Simulation summary

With PBEsol, we obtain for CsAuC₂ [P4₂/mmc, #131] an elastic stiffness c11 of 189.7 GPa, an elastic stiffness c12 of 2.80 GPa, an elastic stiffness c13 of 5.96 GPa, an elastic stiffness c33 of 13.48 GPa and an elastic stiffness c44 of 0.90 GPa.

With WC, we obtain for CsRbNiF₅ [Imm2, #44] a largest local spin magnetic moment μ_spin of 0.752 μ_B.

With PBEsol, we obtain for ordered Rb₀.₅K₂.₅As [P3m1, #156] a polycrystalline shear modulus in the Voigt-Reuss-Hill approximation of 6.53 GPa, a VRH-averaged elastic modulus E of 16.93 GPa, an elastic stiffness c11 of 24.22 GPa, an elastic stiffness c12 of 12.82 GPa, an elastic stiffness c13 of 5.13 GPa and an elastic stiffness c33 of 30.28 GPa.

Calculations on TaNbVWTe8 [Cm] with r²SCAN+rVV10 yield a volume of 26.8 Å³ per atom.

With vdW-DF2, we obtain for MgMn₃Se₂Te₂ [P3m1, #156] (same cell size and shape as MgZn₃Se₂Te₂) a near-Fermi-level density of states (DOS, window half-width ≈ 0.2 eV) of 0.390 states/eV per atom, a spin polarization ratio near the Fermi energy of -76.12 % and a largest local spin magnetic moment μ_spin of 4.527 μ_B.

Measurements on C (Fd-3m) find a smallest direct gap of 7.3 eV (ultraviolet reflectance with Kramers-Kronig analysis). Calculations on C [C2/m, #12] with HSE06 yield a calculated minimum direct energy gap of 5.935 eV.

Calculations on Sr4SbAsBr2 [I-4m2] with PET-OMat-S (machine-learned potential) yield an elastic stiffness c44 of 12.51 GPa, a Poisson's ratio from the Hill-averaged bulk and shear moduli of 0.233, a polycrystalline longitudinal sound velocity of 3.271 km/s, a transverse elastic wave velocity in the polycrystal of 1.929 km/s and an elastic Debye temperature θD of 193.6 K.

Calculations on Fe₈Li₃ZnGe₄ [I4/mmm, #139] with PBEsol yield a softest optical mode frequency at q = 0 (negative if unstable) of -54.83 cm^-1.

Calculations on Co₂PtPd [Pmmm, #47] with LDA yield an elastic Debye temperature θD of 427.1 K.

With r²SCAN, we obtain for Sc₄RhCo₂Hg [R-3m, #166] (under biaxial strain of +1.2% in the (0001) plane) (remark: doubtful) a strain energy of 2.835 meV/atom and a mean in-plane stress σ∥ (positive = tensile) of 2.159 GPa.

Calculations on ordered Cd₀.₂₅Zn₀.₇₅S₀.₇₅Se₀.₂₅ [Cm, #8] with PET-OMAD-S+D3(BJ) (machine-learned potential) yield a softest optical mode frequency at q = 0 (negative if unstable) of 44.75 cm^-1.

With PBEsol, we obtain for HfTaAl [P63/mmc] an incompressibility of 152 GPa.